Simulation summary

CuInS$_2$ (copper indium sulfide) (Pna2$_1$, #33), (010) surface plane, 3.9 Å film
functional: r²SCAN
calculated smallest direct gap: 1.367 eV
lab value: bulk CuInS2 (I-42d): band gap 1.5 eV (optical absorption and thermoreflectance)

LaRh2P2 (P3221), neutral Rh-on-P antisite, 30-atom cell, from the pure elements
functional: SevenNet-0 (machine-learned potential)
formation energy: 2.3 eV

Ag2HgSnS3Te (Cm), (010) surface, 12.3 Å film
functional: GGA-PBEsol
surface energy: 0.3 J/m²

TlO4Br (Pnma), Cd substituting for Tl, 1 in 4
functional: DD-r2SCANH
remark: doubtful
net spin moment of the cell: 0.000 μB
largest spin moment on one atom: 0.000 μB

ordered Cs$_{0.5}$Rb$_{0.5}$AgS$_3$ (C2, #5)
functional: HSE
formation energy: -0.5 eV per atom

Pd2 Pt1 Sc3 Sn3 (P-6, #174)
functional: GGA-PBEsol
remark: doubtful: the cell and its end members may not have kept one structure
energy of mixing from ScPtSn and ScPdSn in the P-62m structure: -5.480 meV/atom

Ca2ScBiO6 (P21/c), Sn substituting for Bi, 1 in 4
functional: HISS
calculated widest gap near the Fermi level: 3.631 eV
calculated gap between filled and empty levels: 0.315 eV
net spin moment of the cell: 1 μB
largest spin moment on one atom: 0.305 μB

Ag5 Cu3 (P4/mmm, #123), lithium on the silver site (site 2 of 3), 1 in 20
functional: HSE
remark: doubtful: it includes the strain energy of another functional's geometry
substitution energy: -0.4 eV

Ca4PtAu (P4/mmm), (101) surface, 16.2 Å film
functional: mBEEF
density of states within about 0.2 eV of the Fermi level: 0.395 states/eV per atom

Cu1 In1 Y4 (P2$_1$/m, #11)
functional: PET-MAD-S 1.6 (machine-learned potential)
remark: without LO-TO splitting
highest zone-center phonon frequency: 187 cm⁻¹

Ni3 Rh2 (R-3m, #166)
functional: GGA-PBEsol
net magnetic moment: 0.6 μB per atom

Gd1 S2 Tl1 (R-3m, #166), neutral copper interstitial, 28-atom cell
functional: GGA-PBEsol
largest shift of a host atom: 0.630 Å